Computed values

ZnGa2Te4 (zinc gallium telluride) (space group Ama2) by PBE+D3 → E − E(I-4 ordering) 19.20 meV/atom
CaAl2S4 (calcium thioaluminate) (space group Fd-3m) by HSE06@PBE → computed minimum direct band gap 3.624 eV; vs measured: CaAl2S4 (Fddd): band gap = 4.83 eV (single crystal, 13 K, optical absorption)
YInAl2N4 (space group Cm), on the lattice of YInGa2N4 by vdW-DF2 → average electron effective mass 0.18 mₑ
LaLuIn2O6 (space group I-42m), on the lattice of LaLuSc2O6 by HSE03 → computed Eg 3.80 eV